Computed values

Compound & Symmetry & Case & measured & Method & Bulk modulus [GPa] \\
\hline
Al2SeS & P-6m2 & - & - & LDA & 34 \\
SiGe & No. 194 & - & - & GFN1-xTB (tight binding) & 105 \\
GaAl$_{2}$As$_{3}$ & No. 9 & - & - & PBEsol & 71 \\
Rh & No. 225 & - & bulk modulus = 275 GPa (fcc) & PET-OMat-S (machine-learned potential) & 244 \\
TiGeO$_{4}$ & No. 65 & using the SnGeO$_{4}$ cell parameters & - & PBE & 125 \\
Mo$_{4}$SSe$_{4}$Te$_{3}$ & No. 156 & - & - & PBE+D3(BJ) & 53 \\
hexagonal-diamond Ge & - & initial structure: lonsdaleite & Ge (diamond cubic, Fd-3m): bulk modulus = 77 GPa & Tersoff (force field) & 76 \\
ScGaZnO$_{4}$ & No. 74 & - & - & SevenNet-0 (machine-learned potential) & 150 \\
LaSc2S4I & P4/mmm & on the lattice of LaSc2S4Br & - & PET-MAD-S 1.6 (machine-learned potential) & 58 \\
CuCNTe & R3m & - & - & MACE-MPA-0 (machine-learned potential) & 39 \\
Bh CoPt & No. 187 & - & - & PET-OMat-S (machine-learned potential) & 208 \\
CrCo$_{2}$ & No. 139 & - & - & PET-OMat-S (machine-learned potential) & 169 \\
ZrCrN$_{2}$ & No. 123 & - & - & MACE-MPA-0 (machine-learned potential) & 218 \\
KMgSb & P4/nmm & - & - & PET-OMat-S (machine-learned potential) & 22 \\
MgTe & No. 225 & - & - & PET-OMAD-S (machine-learned potential) & 53 \\
Ru$_{2}$PtNi & No. 123 & - & - & RPBE & 255 \\
PbS & P63/mmc & - & PbS (Fm-3m): bulk modulus = 52.9 GPa & PBE & 53 \\
fluorite-type CoSi2 & Fm-3m & - & CoSi2 (Fm-3m): bulk modulus = 158 GPa (298 K, 660 A film on Si(100), from fitted C11 and C12, Brillouin scattering) & PBEsol & 195 \\
NbTa$_{2}$ & No. 164 & - & - & PET-OMat-S (machine-learned potential) & 179 \\
Au$_{3}$As & No. 221 & - & - & PBE+D3 & 133 \\
wurtzite InSb & - & - & InSb (F-43m): bulk modulus = 46.5 GPa (300 K, from single-crystal elastic constants) & LDA & 46 \\
CsNaNb$_{2}$O$_{6}$ & No. 123 & - & - & MACE-MPA-0 (machine-learned potential) & 161 \\
Si$_{5}$C$_{3}$ & No. 215 & - & - & PET-OMat-S (machine-learned potential) & 159 \\
MgCd$_{3}$Se$_{2}$Te$_{2}$ & No. 156 & - & - & PET-OMat-S (machine-learned potential) & 39 \\
Li2TaNbO6 & R-3 & - & - & PBE & 142 \\
Al4As3P & P-43m & - & - & PBE & 71 \\
LuHf$_{2}$Zr & No. 25 & - & - & PBE & 90 \\
RhRuZn2 & Fm-3m & - & - & MACE-MPA-0 (machine-learned potential) & 150 \\
In$_{4}$TeSe$_{2}$S & No. 156 & - & - & PBE+D3(BJ) & 27 \\
half-Heusler MgPtSb & No. 216 & - & - & SevenNet-l3i5 (machine-learned potential) & 88 \\
Pd & Fm-3m & - & bulk modulus = 187 GPa (fcc, 298 K, annealed) & r2SCAN & 186 \\
SnSi$_{7}$C$_{8}$ & No. 156 & - & - & MACE-MPA-0+D3(BJ) (machine-learned potential) & 214 \\